{"formula": "rock-salt zirconium mononitride", "xc": "r2SCAN", "bulk modulus [GPa]": 264, "measured": "bulk modulus = 248 GPa"}
{"formula": "cubic CaB6 (calcium boride)", "sg": "#221", "xc": "rev-vdW-DF2", "bulk modulus [GPa]": 153, "measured": "bulk modulus = 170 GPa (powder, synchrotron XRD in a diamond anvil cell at room temperature)"}
{"formula": "Mn2SiO4", "sg": "Pnma", "xc": "r2SCAN", "bulk modulus [GPa]": 129, "measured": "bulk modulus = 128.8 GPa (olivine, single crystal, 298 K, adiabatic, Hill average of single-crystal constants, resonance)"}
{"formula": "CsSCN", "sg": "Pnma", "xc": "r2SCANh", "bulk modulus [GPa]": 13, "measured": "bulk modulus = 13.2 GPa (adiabatic)"}
{"formula": "beta-sodium tetrahydroborate", "sg": "#137", "xc": "r2SCAN+D4", "bulk modulus [GPa]": 23, "measured": "bulk modulus = 22.2 GPa (tetragonal)"}
{"formula": "Sr(NO3)2", "sg": "Pa-3", "xc": "HSE06", "bulk modulus [GPa]": 31, "measured": "bulk modulus = 33.7 GPa (at 293 K)"}
{"formula": "rock-salt hafnium mononitride", "xc": "HSE06+D3", "bulk modulus [GPa]": 306, "measured": "bulk modulus = 306 GPa (rock salt)"}
{"formula": "B1 caesium hydride", "xc": "RPBE", "bulk modulus [GPa]": 7, "measured": "bulk modulus = 8 GPa (powder, high-pressure X-ray diffraction)"}